| crystal | space group | functional | formation energy [eV/atom] | measured |
|---|---|---|---|---|
| Ra<sub>2</sub>AlAmO<sub>5</sub> | P2<sub>1</sub> | DFT-r2SCAN | -3.1 | - |
| B2 Mn1 Mo1 | Amm2 | DFT-r2SCAN | -0.5 | - |
| BaAgScSeS<sub>2</sub> | Cmcm | DFT-r2SCAN | -1.7 | - |
| Ba5Tm8Zn4O21 | I4/m | DFT-r2SCAN | -3.2 | - |
| Pd<sub>2</sub>AgB | R-3m | DFT-r2SCAN | -0.1 | - |
| Ni2TiS3 | P21/m | r2SCAN+rVV10 | -0.9 | - |
| K<sub>2</sub>ZnGeBr<sub>6</sub> | R3 | r2SCAN+rVV10 | -1.2 | - |
| C<sub>10</sub>H<sub>8</sub>N<sub>6</sub>Se<sub>2</sub>Zn | Cmce | r2SCAN+rVV10 | 0.0 | - |
| Pd<sub>2</sub>Zn<sub>3</sub>Al | C2/c | DFT-r2SCAN | -0.5 | - |
| Pb3VBr2Cl6 | C2/m | r2SCAN+U+rVV10 | -1.3 | - |
| ScRh<sub>3</sub> | P6<sub>3</sub>/mmc | DFT-r2SCAN | -0.6 | ScRh3 (Pm-3m): formation enthalpy -207 kJ/mol (give or take 0.015, by direct synthesis calorimetry) |
| La<sub>3</sub>Mg<sub>2</sub>Ag<sub>4</sub> | C2/m | DFT-r2SCAN | -0.2 | - |
| NdAsS | Pnma | DFT-r2SCAN | -1.8 | - |
| Zr<sub>2</sub>Ir<sub>2</sub>BiAs | Pm | DFT-r2SCAN | -0.9 | - |
| V<sub>3</sub>Cr | R-3m | DFT-r2SCAN | 0.0 | - |
| ZrCo<sub>2</sub>GaAl<sub>4</sub> | I4/mmm | DFT-r2SCAN | -0.5 | - |
| Zr<sub>4</sub>IrCu | P4/mmm | DFT-r2SCAN | -0.4 | - |
| Sc<sub>5</sub>Ru<sub>3</sub> | P6<sub>3</sub>/mcm | DFT-r2SCAN | -0.5 | - |
| C<sub>15</sub>H<sub>13</sub>MnN<sub>2</sub>O<sub>4</sub> | P-1 | r2SCAN+rVV10 | -0.2 | - |
| AgNiCl<sub>2</sub>F<sub>3</sub> | C2/c | r2SCAN+U | -1.2 | - |
| Hf4FeGa3 | Pmm2 | DFT-r2SCAN | -0.4 | - |
| SrPd<sub>2</sub>Zn<sub>3</sub> | P6/mmm | DFT-r2SCAN | -0.6 | - |
| CsCrF3 | I4/mcm | r2SCAN+U | -2.9 | - |
| ErNb<sub>6</sub>Sn<sub>5</sub> | R-3m | DFT-r2SCAN | -0.4 | - |